LaPd2Al2 (P4/nmm): calculated and measured properties

Lattice constant a: calculated: r2SCAN 4.433 Å; PBEsol 4.392 Å | measured: 4.439 Å (tetragonal CaBe2Ge2 type, powder X-ray diffraction)
Lattice constant c: calculated: PBEsol 9.967 Å; r2SCAN 10.03 Å | measured: 9.915 Å (tetragonal CaBe2Ge2 type, powder X-ray diffraction)